Simulation summary

1. TiCu in P-6m2: r2SCAN meta-GGA calculated band gap 0.0 eV
2. kappa-carbide Fe3AlC: SevenNet-l3i5 (machine-learned potential) lowest optical phonon at the zone centre (negative if imaginary) 116.2 cm⁻¹
3. Co2NiPt2CuAl6 in Pmm2, under uniaxial strain of +2.4% in the [001] direction: DFT (PBEsol) lattice constant a 3.048 Å, lattice constant b 4.070 Å, lattice constant c 12.42 Å, density 8.535 g/cm³, mean distance to the nearest neighbour 2.511 Å, shortest distance from Co to its first shell of neighbours 2.461 Å
4. Ti3C2Si in P63/mmc, +1.5% biaxial strain in the (11-20) plane, other dimensions held: DFT (PBE) mean distance to the nearest neighbour 2.226 Å, shortest distance from C to its first shell of neighbours 2.101 Å, longest distance from C to its first shell of neighbours 2.219 Å
5. LiIrAl2 in Fm-3m: PET-OMat-S (machine-learned potential) volume 14 Å³/atom [experiment: volume 13.54 Å³/atom (diffraction)]
6. Na2HfVO4 in P4/mmm: PET-OMat-S (machine-learned potential) (remark: without LO-TO splitting) highest zone-center phonon 544 cm-1
7. R8 Ge in R-3: PET-OMAD-S (machine-learned potential) volume 20 Å³/atom [experiment: Ge (Fd-3m): volume 22.63 Å³/atom (298 K, diffraction)]
8. ZnGePAs in R3m: WC density of states within about 0.2 eV of the Fermi level 0.229 states/eV per atom, mean Fermi velocity 4.440 10⁵ m/s
9. FeSi-type RuSi in P213: HSE06@PBE calculated band gap 0.5 eV [experiment: band gap 0.31 eV (activated resistivity)]
10. Ge2SeTe, sheet, +6% biaxial strain in its plane: r²SCAN+rVV10 electron affinity 3.9 eV
11. ordered Ge0.25Si0.75O2 in P-4, [100] axis strained by +3%, remaining dimensions unchanged: GLLB-SC electron effective mass 0.69 m_e
12. CaLaPd4Ge4 in C2/m, under uniaxial strain of -1.5% in the [010] direction: DFT (PBEsol) density of states within about 0.2 eV of the Fermi level 0.565 states/eV per atom, energy relative to the unstrained cell 1.632 meV/atom, uniaxial stress, positive in tension -1.620 GPa
13. MnP in Pnma: DFT-LDA calculated band gap 0.0 eV [experiment: band gap 0 eV (a metal, no gap)]
14. ordered In0.5Ga0.5N in P3m1, biaxially strained by -3% in the (11-20) plane: DFT (PBEsol) strain normal to the (11-20) plane 2.798 %
15. ordered CdSe0.5Te0.5 in P3m1, biaxially strained by +1.6% in the (0001) plane: DFT (PBEsol) strain normal to the (0001) plane -1.339 %
16. Cu2GaAlSe4 in I-4, under uniaxial strain of -1.5% in the [001] direction: DFT (PBE) electron effective mass 0.07 m_e
17. SnSiTe2F2 in Pmn21: HSE06@PBE calculated smallest direct gap 1.095 eV
18. ordered Ge0.5Si0.5O2 in P-421m: revPBE calculated band gap 2.9 eV
19. ZnS in R3m, at 12 gigapascals: DFT (PBEsol) volume 17 Å³/atom [experiment: ZnS (15-layer polytype, R3m) at ambient pressure: volume 19.85 Å³/atom (diffraction)]
20. γ-CuBr in F-43m: r2SCAN meta-GGA shear modulus (Hill average) 10.63 GPa, Young's modulus (Hill average) 29.80 GPa, elastic constant C11 58.22 GPa, elastic constant C12 46.75 GPa, elastic constant C44 16.04 GPa [experiment: C11 43.5 GPa, C12 34.9 GPa, C44 14.7 GPa]
21. Bi3AsSe6, sheet, +1.2% uniaxial strain along a shortest lattice vector: PBE0@PBE (remark: doubtful) ionization potential 6.5 eV
22. rutile GeO2 in P42/mnm: r2SCAN meta-GGA density 6.223 g/cm³, mean distance to the nearest neighbour 1.877 Å, lattice constant a 4.411 Å, lattice constant c 2.870 Å, mean distance from the Ge site to its 6 nearest neighbours 1.888 Å [experiment: density 6.24 g/cm³ (tetragonal), a = 4.395, c = 2.859 Å (rutile)]
23. GdYGe2 in Amm2, biaxially strained by -0.5% in the (100) plane: DFT (PBEsol) longest distance from Gd to its first shell of neighbours 3.181 Å, strain normal to the (100) plane 0.316 %
24. Cu2InGaS4 in I-4: mBJ calculated smallest direct gap 1.093 eV
25. BaSrTi2O6 in P4/mmm: rSCAN (remark: doubtful) hole mass (harmonic mean over directions) 1.186 m_e
26. TiSiO4 in P321: MACE-MPA-0 (machine-learned potential) formation energy -3.0 eV/atom
27. Ba2Ta2O7 in Imma, biaxially strained by +1.5% in the (010) plane: DFT (PBE) energy relative to the unstrained cell 4.548 meV/atom, mean in-plane stress, positive in tension 3.365 GPa
28. LaB6 in Pm-3m, biaxially strained by +1.5% in the (001) plane: PET-OMat-S (machine-learned potential) volume 11 Å³/atom [experiment: unstrained LaB6 (Pm-3m): volume 10.26 Å³/atom (diffraction)]
29. ZrTi2NiSi4 in Pm, +4.5% shear strain between [100] and [010]: r2SCAN meta-GGA density of states within about 0.2 eV of the Fermi level 0.519 states/eV per atom
30. Sc3BN4 in P3m1: PET-OMat-S (machine-learned potential) formation energy -1.2 eV/atom
31. BaVS3 in P63/mmc: DFT (PBE) magnetic moment 0.1 μB/atom
32. Cd2HgSeTe2 in P3m1, biaxially strained by +0.75% in the (0001) plane: DFT (PBEsol) volume 33 Å³/atom